Calculated properties

wurtzite GaN (P63mc), (10-10) surface, 8.4 Å film; GGA-PBE; specific surface energy 1.53 J m-2
Al2AsSb (R3m); PET-OMat-S (machine-learned potential); arithmetic mean of the Voigt and Reuss shear moduli 32.46 GPa; Hill-averaged Young's modulus 81.82 GPa; second-order elastic constant C11 104.7 GPa; second-order elastic constant C12 34.60 GPa; second-order elastic constant C13 29.56 GPa; second-order elastic constant C33 115.1 GPa
B2 NiGa (Pm-3m), point defect Pb_Ga, sublattice concentration 1/16; GGA-PBE; substitutional energy 2.30 eV
Na3LiS4 (P3m1), N substituting for S (site 4 of 8), 12.5% N; GGA-PBEsol; cell parameter a 4.285 Å; lattice constant c 19.60 Å; mean distance between the dopant and the closest atom 1.673 Å; relative change in volume per atom -4.399 %
TiNiGe2 (Pmn21), (110) surface, slab thickness = 9.8 Å; r²SCAN; specific surface energy 0.75 J m-2
InAlAsSb (P3m1), Ge substituting for In, 1 in 9; GGA-PBEsol; cell parameter a 4.319 Å; lattice constant c 7.044 Å; average distance from the dopant site to its 4 nearest neighbors 2.589 Å; relative change in volume per atom -0.587 %
ZnS (zinc monosulfide) (P42/mnm); GGA-PBEsol; ΔHf -0.76 eV atom⁻¹; vs lab value: ZnS (F-43m): formation enthalpy -206 kJ/mol (298 K, thermochemical tables)
LaAu2 (P6/mmm), (10-11) surface, 8.1 Å film; LDA (VWN) (remark: doubtful: it includes the strain energy of another functional's geometry); specific surface energy 0.91 J m-2
lonsdaleite germanium, neutral point defect Ge_i, supercell size: 48 atoms; HSE; largest atomic spin magnetic moment 0.001 Bohr magnetons
Si2CGe (P3m1); r²SCAN; electronic DOS in a window of about ±0.4 eV centered on the Fermi energy 0.159 states/eV per atom
Hf2Ti7 (Amm2), (010) surface, 6.8 Å film; LDA; electron work function 4.54 eV
Ga3Al2InSb6 (Cm); GGA-PBEsol (remark: doubtful: the cell and its end members may not have kept one structure); GaAlSb2–GaInSb2 mixing energy (Cm endmembers as reference) 9.019 meV atom⁻¹
Ge3Si3N8 (R3), neutral point defect V_Si, supercell size: 28 atoms; RPBE; theoretical largest eigenvalue gap in the neighborhood of the Fermi level 1.862 eV; theoretical energy separation between the highest filled and lowest empty states 0.069 eV
Cd2Zn4S3Te3 (Cm); r²SCAN; cell parameter a 13.85 Å; b-axis lattice constant 4.182 Å; lattice constant c 11.81 Å
D019 MoRh3, neutral point defect V_Rh, supercell size: 24 atoms; PW91; electronic DOS in a window of about ±0.4 eV centered on the Fermi energy 0.849 states/eV per atom
VSiC2 (P3m1), point defect In_Si (site 2 of 2), sublattice concentration 1/8; r2SCAN+SOC (remark: doubtful: the average over energy may be far from the value at the Fermi level itself, and can even change the other way); electronic DOS in a window of about ±0.4 eV centered on the Fermi energy 0.368 states/eV per atom